Calculated properties

Task: estimate the PET-MAD-S 1.6 (machine-learned potential) result for MnP-type PtGe.
Answer: mean atomic volume 16 Å^3/atom
In the lab, it shows a volume of 16.14 Å³/atom (diffraction).

Q: What does DFT (PBEsol) give for the (11-20) surface of CoPdNi (P3m1) (3.9 Å film)?
A: The mean NN distance is 2.370 Å, the film thickness (nucleus to nucleus) is 2.712 Å and the minimum interatomic distance is 2.184 Å.

Q: What does DFT (LDA) give for a (010)-cut slab of ZrO₂ (about 8 Å thick, with Hf for the outermost Zr)?
A: The electron affinity is 1.7 eV.

Q: What does DFT (PBE) give for the (100) surface of Ni2B (I4/mcm) (5.0 Å film)?
A: The DOS within ~0.2 eV of E_F is 0.639 states/eV per atom.

Task: estimate the DFT (r2SCAN) result for the (100) surface of D023 ZrAl3 (I4/mmm) (4.0 Å film).
Answer: specific surface energy 1.8 J/m²

Task: estimate the DFT (PBEsol) result for Al₂YN₃ (1 1 0) (Cmc2₁) (15.0 Å film).
Answer: calculated min. direct gap 2.168 eV

Task: estimate the hybrid DFT (HSE06) result for a two-dimensional structure of GeSb₂Te₄ (R3m) (1 layer) (remark: doubtful).
Answer: electron affinity 4.1 eV

Q: What does DFT (PBEsol) give for Ga₃Ta (1 0 0) (I4/mmm) (7.6 Å film)?
A: The mean NN distance is 2.669 Å, the film thickness (nucleus to nucleus) is 6.074 Å and the minimum interatomic distance is 2.613 Å.

Q: What does PBE0@PBE give for SnS₂ (1 1 0) (I-42d) (10.8 Å film)?
A: The calculated min. direct gap is 3.282 eV.
As measured, bulk SnS2 (CdI2 type, P-3m1) has a smallest direct gap of 2.88 eV (single crystal, forbidden direct transitions, optical absorption).

Task: estimate the PBE0@PBE result for AlGaB₂N₄ (Cm).
Answer: calculated largest energy gap near the Fermi level 6.073 eV and calculated HOMO-LUMO gap 6.073 eV

Task: estimate the DFT (PBEsol) result for a (110)-cut slab of WNi (about 9 Å thick, with Mn for the outermost W).
Answer: DOS within ~0.2 eV of E_F 0.974 states/eV per atom, near-E_F spin polarization 0.19 % and maximum spin magnetic moment on a single atom 3.477 μ_B

Q: What does vdW-DF-C09 give for CoLaSi (1 0 0) (P4/nmm) (4.1 Å film)?
A: The net magnetization is 0.0 μ_B/atom.

Q: What does revTPSS give for a sheet of Al4PN3 (remark: doubtful: it includes the strain energy of another functional's geometry)?
A: The formation energy per atom is -0.5 eV/atom.

Q: What does DFT (LDA) give for Mo₂WC₃ (P-6m2)?
A: The mean atomic volume is 10 Å^3/atom.

Task: estimate the DFT (r2SCAN) result for NbTaN (P31m).
Answer: lattice parameter a 5.297 Å and unit cell dimension c 4.961 Å

Task: estimate the DFT (PBEsol) result for neutral Hᵢ in Ta₂ZrC₃ (P-3m1) (24-atom cell).
Answer: DOS within ~0.4 eV of E_F 0.293 states/eV per atom